Compound, Symmetry, System, Method, Remark, Result, lab value
tetragonal BaMgPt2Al, I-4m2, "Fe_{Pt} defect, 1 in 10", r2SCAN+rVV10, -, "near-Fermi-level density of states (DOS, window half-width ≈ 0.4 eV) 0.459 states/eV per atom; spin polarisation near the Fermi level -4.17 %; total spin moment ms of the cell 2.785 μB; maximum spin magnetic moment on a single atom 2.963 μB", -
L21 MnRu2Sb, -, -, r2SCAN, -, "near-Fermi-level density of states (DOS, window half-width ≈ 0.4 eV) 0.541 states/eV per atom; spin polarisation near the Fermi level 82.43 %; maximum spin magnetic moment on a single atom 3.781 μB", "ordered moment = 4.4 μB (for Mn, neutron diffraction)"
monoclinic Y2AuZn5, P2_1/m, "Sn_{Zn} defect (6-fold site), 1 in 20", SG4, -, "near-Fermi-level density of states (DOS, window half-width ≈ 0.4 eV) 0.525 states/eV per atom", -
Sc4Sb3Te, Cmmm, -, HSE06, -, "near-Fermi-level density of states (DOS, window half-width ≈ 0.4 eV) 0.263 states/eV per atom", -
orthorhombic Ca4Al3Si, Pmm2, "neutral V_{Ca} defect (next to 5 Al and 2 Si), 32-atom cell", HISS, -, "near-Fermi-level density of states (DOS, window half-width ≈ 0.4 eV) 0.437 states/eV per atom", -
ScTi2VO6, R3, "neutral Ti interstitial, 40-atom cell", r2SCAN, doubtful, "near-Fermi-level density of states (DOS, window half-width ≈ 0.4 eV) 0.293 states/eV per atom; maximum spin magnetic moment on a single atom 2.040 μB", -
hexagonal HfRh3Ge2, P6_3/mmc, "Nb_{Hf} defect, 1 in 6", HISS, -, "near-Fermi-level density of states (DOS, window half-width ≈ 0.4 eV) 0.195 states/eV per atom", -
rhombohedral Y8SbAs3Te4, R-3m, "neutral V_{As} defect, 32-atom cell", PBEsol, -, "near-Fermi-level density of states (DOS, window half-width ≈ 0.4 eV) 0.424 states/eV per atom", -
Zr2CuP, Amm2, -, HSE06, -, "near-Fermi-level density of states (DOS, window half-width ≈ 0.4 eV) 0.447 states/eV per atom", -
rhombohedral Sc4AgGa2Al, R-3m, "neutral Al_{Sc} defect (next to 1 Ag, 3 Al and 4 Ga), 32-atom cell", PBEsol, -, "near-Fermi-level density of states (DOS, window half-width ≈ 0.4 eV) 0.703 states/eV per atom", -
anti-ThCr2Si2-type La2BiO2, -, "Y_{Bi} defect, 1 in 5", PBEsol, -, "near-Fermi-level density of states (DOS, window half-width ≈ 0.4 eV) 0.232 states/eV per atom", -
orthorhombic Pd5AuInSb, Amm2, -, LDA, -, "near-Fermi-level density of states (DOS, window half-width ≈ 0.4 eV) 0.430 states/eV per atom", -
monoclinic Ti5Ir6Zn, C2/m, -, r2SCAN, -, "near-Fermi-level density of states (DOS, window half-width ≈ 0.4 eV) 0.613 states/eV per atom", -
TiV2Se6, -, "neutral Ti_{V} defect in a sheet, 27-atom cell", WC, -, "near-Fermi-level density of states (DOS, window half-width ≈ 0.4 eV) 0.420 states/eV per atom; spin polarisation near the Fermi level 48.71 %; maximum spin magnetic moment on a single atom 1.388 μB", -
monoclinic AuCu7Sn8, P2/m, "As_{Sn} defect (site 3 of 3), 1 in 16", SOGGA, -, "near-Fermi-level density of states (DOS, window half-width ≈ 0.4 eV) 0.342 states/eV per atom", -
cubic VCo7, Fm-3m, "neutral v_{Co} defect (next to 10 Co and 2 V), 32-atom cell", r2SCAN, doubtful, "near-Fermi-level density of states (DOS, window half-width ≈ 0.4 eV) 0.793 states/eV per atom; spin polarisation near the Fermi level -64.63 %; total spin moment ms of the cell 37.28 μB; maximum spin magnetic moment on a single atom 2.063 μB", -
tetragonal SrY3In4, P4/mmm, "neutral Y_{Sr} defect, 32-atom cell", r2SCAN, -, "near-Fermi-level density of states (DOS, window half-width ≈ 0.4 eV) 0.550 states/eV per atom", -
cubic Mn3Si, Fm-3m, -, optB88-vdW, doubtful, "near-Fermi-level density of states (DOS, window half-width ≈ 0.4 eV) 0.981 states/eV per atom; spin polarisation near the Fermi level 64.91 %; maximum spin magnetic moment on a single atom 2.188 μB", "ordered moment = 0.19 μB (D0_3, for Mn, 4.2 K, B/D sites)"
L12 CrPd3, Pm-3m, -, PBEsol, -, "near-Fermi-level density of states (DOS, window half-width ≈ 0.4 eV) 1.144 states/eV per atom; maximum spin magnetic moment on a single atom 3.024 μB", -
rhombohedral CaPdAgZn, R3m, "Cu_{Pd} defect, 1 in 8", HSE06, -, "near-Fermi-level density of states (DOS, window half-width ≈ 0.4 eV) 0.345 states/eV per atom", -
tetragonal TiPd3, I4/mmm, -, r2SCAN+SOC, -, "near-Fermi-level density of states (DOS, window half-width ≈ 0.4 eV) 0.575 states/eV per atom", -
Nb2V5Mo5, C2/m, "neutral V-on-Nb antisite, 36-atom cell", HSE12s, -, "near-Fermi-level density of states (DOS, window half-width ≈ 0.4 eV) 0.754 states/eV per atom", -
orthorhombic Y4AsTe3, Cmmm, "Ni_{As} defect, 1 in 4", HSEsol, -, "near-Fermi-level density of states (DOS, window half-width ≈ 0.4 eV) 0.365 states/eV per atom", -
SrNiSn3, I4mm, -, r2SCAN+SOC, -, "near-Fermi-level density of states (DOS, window half-width ≈ 0.4 eV) 0.334 states/eV per atom", -
hexagonal CePd2Al3, P6/mmm, "Si_{Al} defect, 16.7% Si", rMS-RPBEl, -, "near-Fermi-level density of states (DOS, window half-width ≈ 0.4 eV) 0.979 states/eV per atom; spin polarisation near the Fermi level 55.56 %; total spin moment ms of the cell 1.614 μB; maximum spin magnetic moment on a single atom 0.693 μB", -
Ca4GaP, P4/mmm, "Al substituting for Ga, 25% Al", WC, -, "near-Fermi-level density of states (DOS, window half-width ≈ 0.4 eV) 0.493 states/eV per atom", -
tetragonal Sc2PN, P4/mmm, -, rSCAN, -, "near-Fermi-level density of states (DOS, window half-width ≈ 0.4 eV) 0.072 states/eV per atom; energy of mixing ΔE_mix (reference states: ScN and ScP, both in space group Fm-3m) 427.0 meV per atom", -
tetragonal HfPd12In3, P4/mmm, -, PBEsol, -, "near-Fermi-level density of states (DOS, window half-width ≈ 0.4 eV) 0.654 states/eV per atom", -
tetragonal LaPd4In2, I4/mmm, -, LDA, -, "near-Fermi-level density of states (DOS, window half-width ≈ 0.4 eV) 0.436 states/eV per atom", -
orthorhombic PdCu2Se4, Imma, "neutral V_{Se} defect (next to 3 Cu and 1 Pd), 28-atom cell", r2SCAN+SOC, -, "near-Fermi-level density of states (DOS, window half-width ≈ 0.4 eV) 0.588 states/eV per atom", -
Ge-I, -, -, LDA, -, "near-Fermi-level density of states (DOS, window half-width ≈ 0.4 eV) 0.051 states/eV per atom", -
tetragonal NbIr4Al5, P4/mmm, "Ge_{Al} defect (site 3 of 3), 1 in 20", HSE06, -, "near-Fermi-level density of states (DOS, window half-width ≈ 0.4 eV) 0.232 states/eV per atom", -